1T-nickel ditelluride / RPBE / volume per atom 24.5 A^3/atom [experiment: volume = 22.94 Å³/atom (diffraction)]
cesium carbonate (Cs2CO3) (space group P2_1/c, no. 14) / DFT-HSE06 / calculated smallest direct gap 4.88 eV
K2B4O7 (space group P-1) / DFT-r2SCAN / cell length a 6.505 Å / lattice parameter b 9.609 Å / cell parameter along the c axis 10.410 Å / beta 77.35 degrees / unit-cell parameter γ 78.81 degrees
Na2IrO3 (space group C2/m) / DFT (LDA) (remark: the same as without the splitting, since it is a metal in LDA) / highest zone-center phonon frequency with LO-TO splitting 544 cm-1